Computed values

[DFT-PBEsol] CsIF (I4/mmm): volume per atom = 33.1 A^3/atom
[DFT-PBEsol] tetragonal Hf2N (I4_1/amd), +0.8% uniaxial strain along [110]: volume per atom = 15.2 A^3/atom
[DFT-r2SCAN] cubic CmO2 (Fm-3m), -1.5% biaxial strain in the (111) plane: volume per atom = 13.0 A^3/atom
[DFT-r2SCAN] monoclinic Hf3Ru4N7 (C2/m): volume per atom = 10.6 A^3/atom
[DFT-PBEsol] orthorhombic Ba7Ga3O2 (Cmmm): volume per atom = 30.1 A^3/atom
[MACE-MPA-0 (machine-learned potential)] cubic Pd3PtCu4 (Im-3m): volume per atom = 13.8 A^3/atom
[CHGNet 0.3.0 (machine-learned potential)] Ni2CuSn (Fm-3m), -1% biaxial strain in the (111) plane: volume per atom = 13.2 A^3/atom; vs experiment: unstrained Ni2CuSn (Fm-3m): volume 13.05 Å³/atom (diffraction)
[DFT-HSE06] tetragonal Ti5Mo4Ir (P4/mmm): volume per atom = 15.3 A^3/atom
[DFT (LDA)] tetragonal Nb2RuPt3Si4 (P-4m2), at 15 GPa: volume per atom = 14.1 A^3/atom
[DFT-r2SCAN] tetragonal HfTaGe (I4/mmm): volume per atom = 18.2 A^3/atom
[MACE-MPA-0 (machine-learned potential)] PtCu3 (Pm-3m), -3% uniaxial strain along [110]: volume per atom = 12.8 A^3/atom
[DFT-PBEsol] MgCdSeTe (P3m1): volume per atom = 30.5 A^3/atom
[DFT-PBEsol] rhombohedral RbErS2 (R-3m), at 2 GPa: volume per atom = 25.1 A^3/atom; vs experiment: RbErS2 (R-3m) at ambient pressure: volume 26.67 Å³/atom (293 K, diffraction)
[CHGNet 0.3.0 (machine-learned potential)] orthorhombic Ag3Zn6Ga2BO12 (I222), +2.25% biaxial strain in the (010) plane: volume per atom = 12.4 A^3/atom
[DFT-PBEsol] trigonal CaTlO6I (P312): volume per atom = 14.1 A^3/atom
[PET-OMat-S (machine-learned potential)] hexagonal CaIn2As2 (P6_3/mmc): volume per atom = 27.6 A^3/atom
[PET-MAD-S 1.6 (machine-learned potential)] monoclinic Si2GeC3 (Cm), +1.6% biaxial strain in the (100) plane: volume per atom = 11.2 A^3/atom
[DFT-r2SCAN] monoclinic MgCu2In2S5 (Cm): volume per atom = 21.6 A^3/atom
[DFT-r2SCAN] rhombohedral CoNi3Si4 (R3), +1% biaxial strain in the (11-20) plane: volume per atom = 11.0 A^3/atom
[Stillinger-Weber (force field)] monoclinic Hg4SSe2Te (C2): volume per atom = 28.6 A^3/atom
[PET-OMat-S (machine-learned potential)] Eu2Co3RuSi4 (C222), +3% uniaxial strain along [010]: volume per atom = 16.3 A^3/atom
[DFT-r2SCAN] FeMn3Ni3 (R3m), +1.6% uniaxial strain along [0001]: volume per atom = 10.4 A^3/atom
[GAM] Si13C (Imm2), at 10 GPa: volume per atom = 16.8 A^3/atom
[PET-OMAD-S (machine-learned potential)] orthorhombic PdSn4 (Ccce), +3% biaxial strain in the (001) plane: volume per atom = 24.2 A^3/atom; vs experiment: unstrained PdSn4 (Ccce): volume 23.55 Å³/atom (diffraction)